Calculated properties

[BEEF-vdW] CoCO3 (space group R-3c): cell volume per atom = 10 Å³/atom; vs observed: volume 9.39 Å³/atom (diffraction)
[OFR2] Mg2GeSe4 (space group Pnma): heat of formation = -0.9 eV atom⁻¹
[r2SCAN+D3] BaZnF4 (space group Cmc2_1): ε∞ = 2.42
[DFT-HSE06] LuFe2O4 (space group R-3m): site-resolved spin magnetic moment of Fe = 3.69 Bohr magnetons